{"formula": "SnZrCu", "sg": "P6₃mc", "xc": "HSE06", "electronic density of states near the Fermi level (within about 0.2 eV) [states/eV per atom]": 0.334}
{"formula": "BiCaBaBr", "sg": "R3̄m", "xc": "PBEsol", "directionally averaged long-wavelength refractive index": 2.520}
{"formula": "Pt₄Co", "sg": "I4/m", "xc": "PBEsol", "magnetic moment [Bohr magnetons per atom]": 0.57}
{"formula": "HfSi2O6", "sg": "Cm", "xc": "r2SCAN", "conduction-band effective mass [m_e]": 1.01}
{"formula": "Ga₃InP₂Sb₂", "sg": "Amm2", "xc": "SevenNet-0 (machine-learned potential)", "B_0 [GPa]": 47}
{"formula": "CdHg₂Te₃", "sg": "Imm2", "case": "same cell size and shape as Hg₂ZnTe₃", "xc": "r2SCAN", "average distance from each atom to its closest neighbor [Å]": 2.773, "mean distance d_avg of the 4 nearest atoms from the Cd site [Å]": 2.771}
{"formula": "NiAuIn2", "sg": "P4/mmm", "case": "at 10 GPa", "xc": "HSE06", "remark": "doubtful: it relaxed to a cell whose proportions differ from the given one's by over 8%", "volume [Å³/atom]": 16.2}
{"formula": "half-Heusler IrTiAs", "sg": "F4̄3m", "case": "biaxially strained by +1% in the (001) plane", "xc": "HSE06", "computed minimum direct band gap [eV]": 1.437}
{"formula": "Bi₂InCa", "sg": "C2/m", "xc": "vdW-DF-cx", "volume [Å³/atom]": 29.3}
{"formula": "AlNb₂C", "sg": "R3m", "xc": "PBEsol", "remark": "without LO-TO splitting", "top zone-centre optical mode [cm⁻¹]": 654}
{"formula": "BaGeF₆", "sg": "R3̄", "xc": "HSE06", "remark": "without LO-TO splitting", "top zone-centre optical mode [cm⁻¹]": 632}
{"formula": "Al₃RhRu₄Ti₂", "sg": "P4mm", "xc": "LDA", "computed E_gap [eV]": 0.00}
{"formula": "GaNi₂Mn", "sg": "P4/mmm", "xc": "r²SCAN-L", "electronic density of states near the Fermi level (within about 0.2 eV) [states/eV per atom]": 0.404, "Fermi-surface average of v_F [10⁵ m/s]": 4.614, "electron spin polarization in an energy window around E_F [%]": -31.19, "largest atomic spin magnetic moment [Bohr magnetons]": 3.565, "experiment": "GaNi2Mn (Fm-3m): ordered moment = 3.05 μB (for Mn, 220 K, powder neutron diffraction)"}
{"formula": "GaAgZr₆", "sg": "Pm3̄", "xc": "r2SCAN", "electron-phonon coupling strength λ": 0.660, "electronic mean free path at T = 300 K [nm]": 3.988}
{"formula": "ZnCdTl₂F₆", "sg": "Fm3̄m", "xc": "r2SCAN", "lowest zone-center optical phonon frequency (negative if imaginary) [cm⁻¹]": 41.03}
{"formula": "TaAlPb₂O₆", "sg": "Fm3̄m", "xc": "MACE-MPA-0 (machine-learned potential)", "B_0 [GPa]": 166}
{"formula": "1T-HfS₂", "case": "under 4 GPa pressure", "xc": "rev-vdW-DF2", "volume [Å³/atom]": 20.2}
{"formula": "YHBrI", "sg": "P6₃mc", "case": "ε_[0001] = +2%, uniaxial", "xc": "LDA", "energy relative to the unstrained structure [meV per atom]": 0.645, "uniaxial stress (+ tensile, − compressive) [GPa]": 0.515}
{"formula": "PbAs₂S₄", "sg": "R3̄m", "xc": "rVV10", "B_0 [GPa]": 44}
{"formula": "Ga₄PAs₂Sb", "sg": "P4̄m2", "xc": "PET-OMat-S (machine-learned potential)", "G_H [GPa]": 36.71, "modulus of elasticity (Hill average) [GPa]": 90.91, "elastic stiffness c11 [GPa]": 112.8, "elastic stiffness c12 [GPa]": 20.93, "elastic stiffness c13 [GPa]": 40.55, "elastic stiffness c33 [GPa]": 91.16}
{"formula": "Zn3SnSe4", "sg": "I-42m", "xc": "HSE06", "remark": "without LO-TO splitting", "top zone-centre optical mode [cm⁻¹]": 207}
{"formula": "PdBi₂", "sg": "I4/mmm", "xc": "PBEsol", "density ρ [g/cm^3]": 12.04, "average distance from each atom to its closest neighbor [Å]": 2.954, "lattice parameter a [Å]": 3.362, "cell parameter along the c axis [Å]": 12.79, "mean distance d_avg of the 14 nearest atoms from the Bi site [Å]": 3.456, "experiment": "density = 11.87 g/cm³ (β, X-ray density), a = 3.362, c = 12.983 Å (body-centred tetragonal beta phase)"}
{"formula": "LaAg4Al2", "sg": "I4/mmm", "xc": "PBEsol", "volume [Å³/atom]": 18.7}
{"formula": "In4Se3S", "sg": "Cm", "xc": "rVV10", "remark": "doubtful: the gap is so narrow that the bands may be crossed or inverted", "computed E_gap [eV]": 0.13}
{"formula": "Y₂Cl₂I₃Br", "sg": "P1", "xc": "HSE06+D3", "volume [Å³/atom]": 40.6}
{"formula": "CaI₂", "sg": "P6̄2m", "xc": "PBEsol", "computed minimum direct band gap [eV]": 2.793}
{"formula": "Ti3Fe2Zn", "sg": "P4/mmm", "xc": "SevenNet-l3i5 (machine-learned potential)", "lowest zone-center optical phonon frequency (negative if imaginary) [cm⁻¹]": 91.81}
{"formula": "V4InC2Sb", "sg": "P-6m2", "xc": "SevenNet-0 (machine-learned potential)", "elastic stiffness c44 [GPa]": 46.45, "Hill-averaged Poisson ratio": 0.360, "v_L (polycrystal) [km s⁻¹]": 5.477, "polycrystalline transverse sound velocity [km s⁻¹]": 2.561, "Debye temperature Θ_D from the average sound velocity [K]": 360.5}
{"formula": "In2GaPBi2", "sg": "P3m1", "xc": "PBEsol", "formation enthalpy [eV/atom]": 0.03}
{"formula": "PdRb₂F₃Cl", "sg": "Amm2", "xc": "LC-ωPBE", "computed E_gap [eV]": 9.43}
{"formula": "GaPtCa₂O₆", "sg": "R3̄", "case": "under 12 GPa pressure", "xc": "LDA", "volume [Å³/atom]": 10.3}
{"formula": "ScBiSbInO₆", "sg": "R3", "case": "under 2 GPa pressure", "xc": "PBEsol", "volume [Å³/atom]": 13.7}